DFT results

Pb2GeSSe2 (space group I4mm) by MACE-MPA-0 (machine-learned potential) (remark: without LO-TO splitting) => highest zone-center phonon frequency 222 cm-1
L12 TiAl3, uniaxial [110] strain of +0.5% by HSE12s (remark: without LO-TO splitting) => highest zone-center phonon frequency 357 cm-1
ordered LaAl0.25Ga0.75 (space group Cm), (001) in-plane biaxial strain of +2%, no out-of-plane cell relaxation by r2SCAN (remark: without LO-TO splitting) => highest zone-center phonon frequency 251 cm-1
ordered In0.25Ga0.75P0.75As0.25 (space group R3m), (0001) in-plane biaxial strain of -1.5% by CHGNet 0.3.0+D3(BJ) (machine-learned potential) (remark: without LO-TO splitting) => highest zone-center phonon frequency 264 cm-1
SrCdNBr (space group R-3m) by r2SCAN (remark: without LO-TO splitting) => highest zone-center phonon frequency 428 cm-1
ScBiSe (space group I4/mmm) by PET-OMat-S (machine-learned potential) (remark: without LO-TO splitting) => highest zone-center phonon frequency 213 cm-1
HfSn2 (space group I4/mcm) by PBEsol (remark: without LO-TO splitting) => highest zone-center phonon frequency 200 cm-1
RbCdTlCl6 (space group P312) by r2SCAN (remark: without LO-TO splitting) => highest zone-center phonon frequency 247 cm-1
NO2 (space group Im-3) by LDA (remark: without LO-TO splitting) => highest zone-center phonon frequency 1811 cm-1; vs experimental value: highest zone-centre phonon = 1724 cm⁻¹ (Raman)
RbLi2SbBr6 (space group R-3) by vdW-DF-cx (remark: without LO-TO splitting) => highest zone-center phonon frequency 317 cm-1
In2GaAl2As5 (space group R3m), at 1 GPa by PET-OMat-S (machine-learned potential) (remark: without LO-TO splitting) => highest zone-center phonon frequency 362 cm-1
ordered Mg0.6Hg0.4Te (space group R3m), at a pressure of 4 GPa by r2SCAN (remark: without LO-TO splitting) => highest zone-center phonon frequency 298 cm-1
delafossite LaCuO2 (space group R-3m), +1% uniaxial strain along [11-20] by MACE-MPA-0 (machine-learned potential) (remark: without LO-TO splitting) => highest zone-center phonon frequency 619 cm-1; vs experimental value: unstrained LaCuO2 (3-layer polytype, R-3m): highest zone-centre phonon = 652 cm⁻¹ (powder, Raman)
Ta6Te3S (space group Amm2), -2% uniaxial strain along [010] by r²SCAN+D3(BJ) (remark: without LO-TO splitting) => highest zone-center phonon frequency 303 cm-1
Cd5STe4 (space group I-4m2) by r2SCAN (remark: without LO-TO splitting) => highest zone-center phonon frequency 232 cm-1
K2SnZn2Te4 (space group C2/m) by PET-MAD-S 1.6 (machine-learned potential) (remark: without LO-TO splitting) => highest zone-center phonon frequency 195 cm-1
BaInFeF6 (space group P3m1) by r2SCAN (remark: without LO-TO splitting) => highest zone-center phonon frequency 505 cm-1
SrPt3Ga2 (space group P6/mmm) by rev-vdW-DF2 (remark: without LO-TO splitting) => highest zone-center phonon frequency 238 cm-1
RhCu2Ga (space group P4/mmm) by r2SCAN (remark: without LO-TO splitting) => highest zone-center phonon frequency 246 cm-1
BaCu2P4 (space group I4/mmm) by PBEsol (remark: without LO-TO splitting) => highest zone-center phonon frequency 479 cm-1
Hf3Te2 (space group I4/mmm) by optPBE-vdW (remark: without LO-TO splitting) => highest zone-center phonon frequency 163 cm-1
SrMgZnAl (space group F-43m), at a pressure of 1.5 GPa by HISS+SOC (remark: without LO-TO splitting) => highest zone-center phonon frequency 233 cm-1
RbK2H3 (space group Immm) by PET-MAD-S 1.6 (machine-learned potential) (remark: without LO-TO splitting) => highest zone-center phonon frequency 872 cm-1
Ni2InAuSn2 (space group P-4m2), lattice fixed to that of Cu2InAuSn2 by SevenNet-l3i5 (machine-learned potential) (remark: without LO-TO splitting) => highest zone-center phonon frequency 155 cm-1